First-principles data

WYbF6 (space group Fm-3m, No. 225) / r2SCAN+SOC / V/N 19 Å^3/atom
chalcopyrite zinc germanium arsenide (space group I-42d), uniaxial strain ε = -3% along [100] / r²SCAN / lowest zone-centre optic mode frequency (negative when imaginary) 73.53 cm^-1
SrHOI (space group P63mc), at 1.5 GPa / r2SCAN+D4 / lowest zone-centre optic mode frequency (negative when imaginary) 32.69 cm^-1 / mean clamped-ion dielectric constant 3.351 / mean long-wavelength refractive index 1.831 / optical birefringence (extraordinary minus ordinary) -0.008
gamma-gallium(II) selenide (space group R3m) / PET-MAD-S 1.6+D3(BJ) (machine-learned potential) (remark: without LO-TO splitting) / ω<sub>max</sub>(Γ) 305 cm^-1 [expt.: highest zone-centre phonon = 307.4 cm⁻¹ (γ, single crystal, 298 K, A1 mode, Raman scattering)]
monoclinic bismuth(III) selenide (space group P2<sub>1</sub>/m) / r²SCAN (remark: without LO-TO splitting) / ω<sub>max</sub>(Γ) 176 cm^-1 [expt.: Bi2Se3 (R-3m): highest zone-centre phonon = 174.5 cm⁻¹ (single crystal, Raman scattering)]
Nb2Mn3Si (space group R-3m) / GGA-PBEsol / single-crystal elastic constant C13 150.7 GPa / single-crystal elastic constant C33 413.9 GPa / single-crystal elastic constant C44 110.5 GPa / largest local magnetic moment (spin contribution) 0.988 μ_B / Poisson's ratio (Voigt–Reuss–Hill average) 0.306 / longitudinal sound velocity v<sub>l</sub> (polycrystalline) 6.859 km/s
tetragonal Tl<sub>2</sub>HgSiSe<sub>4</sub> (space group I-42m), +3% biaxial (100) strain at constant perpendicular cell length / MN12-SX / calculated minimum vertical band gap 1.958 eV
rhombohedral Pt<sub>3</sub>Si<sub>2</sub> (platinum silicide) (space group R-3m) / r²SCAN (remark: without LO-TO splitting) / ω<sub>max</sub>(Γ) 449 cm^-1
orthorhombic Ta-Cu compound Ta<sub>2</sub>Cu (space group Fmmm) / PET-OMat-S (machine-learned potential) / V/N 16 Å^3/atom
pyrite-type cadmium peroxide, -3.6% biaxial (110) strain at constant perpendicular cell length / PET-OMAD-S (machine-learned potential) / E<sub>strain</sub> 28.32 meV per atom / mean in-plane stress σ<sub>∥</sub> (positive = tensile) -10.92 GPa
tetragonal Au-Al compound Au<sub>3</sub>Al (space group P4/mmm) / GGA-PBEsol / V/N 16 Å^3/atom
orthorhombic germania (space group Cmc2<sub>1</sub>) / r2SCAN+rVV10 / Γ-point frequency of the computational cell's topmost phonon branch 704.9 cm^-1
SnZr3STe7 (space group P3m1) / rVV10 / average DOS within approximately ±0.4 eV of the Fermi level 0.401 states/eV per atom / G<sub>Hill</sub> 13.93 GPa / polycrystalline Young's modulus (Hill) 36.04 GPa / single-crystal elastic constant C11 69.78 GPa / single-crystal elastic constant C12 21.79 GPa / single-crystal elastic constant C13 15.28 GPa
trigonal Hf<sub>2</sub>PtSSe<sub>5</sub> (space group P3m1) / r2SCAN+rVV10 / electron effective mass m* 0.50 m_e
rhombohedral ordered Cd<sub>0.75</sub>Zn<sub>0.25</sub>S (space group R3m) / r²SCAN / calculated energy band gap 1.6 eV
AgPd3Al3 (space group Imm2) / r2SCAN+D3(BJ) / V/N 15 Å^3/atom